Simulation summary

CuAu-type PtNi by GGA-PBEsol → cell volume per atom 12.8 Å^3/atom
LiLaPd (P-62m) by PET-OMat-S (machine-learned potential) → wavenumber of the lowest-lying optical phonon at the Brillouin zone centre (negative if imaginary) 63.21 1/cm
C28H10F8S4 (P21/c, monoclinic) by HSE06+D3 → cell volume per atom 11.7 Å^3/atom; vs measured: volume 11.56 Å³/atom (153 K, diffraction)
Cr2AlC (R3m, rhombohedral) by MACE-MPA-0 (machine-learned potential) → bulk elastic modulus 173 GPa; vs measured: Cr2AlC (P63/mmc): bulk modulus 166 GPa (anvil cell compression)
SmAuGe (Cmc21, orthorhombic), (0001) in-plane biaxial strain of -3% by GGA-PBEsol → magnetization M 0.00 μB/atom
B7P3As2Sb2 (R3m) by revTPSS (remark: doubtful: it includes the strain energy of another functional's geometry) → E_f 0.06 eV per atom
Sr2FeTaO6 (P4/mmm) by TPSS → density of states within about 0.2 eV of the Fermi energy 0.248 states/eV per atom, spin polarization near E_F -50.54 %, maximum atom-resolved spin moment 3.392 Bohr magnetons
Ag3Rh3Co6Al4 (Cm, monoclinic) by HSE (remark: doubtful: it includes the strain energy of another functional's geometry) → E_f -0.32 eV per atom
Sr2HfTiO6 (I4/m), +4.5% shear strain between [001] and [110] by SG4 → electron effective mass 0.72 m₀
InB4N2As3 (R3m, rhombohedral), fixed InB4N2P3 cell by BEEF-vdW → theoretical E_gap 0.00 eV
Ti2Ru8Zn3InGa2 (I4/mmm, tetragonal) by WC → density of states within about 0.4 eV of the Fermi energy 1.015 states/eV per atom
Sc2SiO5 (Pnma, orthorhombic) by MACE-MPA-0 (machine-learned potential) → cell volume per atom 13.1 Å^3/atom
WRe3P6Sb2 (Cm, monoclinic) by GGA-PBEsol → density of states within about 0.4 eV of the Fermi energy 0.381 states/eV per atom
LaCoGe3 (I4mm, tetragonal), biaxially strained by +2% in the (001) plane, cell otherwise fixed by GGA-PBEsol → density of states within about 0.2 eV of the Fermi energy 0.404 states/eV per atom, elastic strain energy 10.80 meV atom⁻¹, mean in-plane normal stress in the tension-positive convention 4.682 GPa
Cd3Mg2S3Te2 (I-4m2, tetragonal) by PET-OMAD-S (machine-learned potential) → cell volume per atom 27.6 Å^3/atom
rhombohedral double perovskite Ba2BiTaO6, under an applied pressure of 2 GPa by HSE → cell volume per atom 15.5 Å^3/atom
ScInAl2N4 (Cmmm, orthorhombic) by GGA-PBEsol → wavenumber of the lowest-lying optical phonon at the Brillouin zone centre (negative if imaginary) -95.26 1/cm
TiW2NiSi4 (Pm, monoclinic) by LDA → theoretical E_gap 0.00 eV
BaAs3 (P21/c) by SevenNet-0 (machine-learned potential) → E_f -0.63 eV per atom
Sr2HfNiO6 (P4/mmm), -0.75% biaxial strain in the (110) plane by r²SCAN → cell volume per atom 12.4 Å^3/atom
Fe5PtCoNi3 (P4mm, tetragonal) by r²SCAN → density of states within about 0.2 eV of the Fermi energy 0.661 states/eV per atom, spin polarization near E_F -63.16 %, maximum atom-resolved spin moment 3.163 Bohr magnetons
NaCrSe2 (P-3m1, trigonal) by LDA → E_f -0.77 eV per atom
BaScO6I (P312, trigonal) by SevenNet-0 (machine-learned potential) → E_f -2.01 eV per atom
IrGa4Al (I4/mcm) by HSE → stiffness matrix element C33 271.1 GPa, stiffness matrix element C44 20.32 GPa, Poisson's ratio (Hill) 0.331, aggregate compressional wave velocity V_P 4.484 km s⁻¹, isotropic aggregate V_S 2.254 km s⁻¹, Debye temperature from elastic constants 294.5 K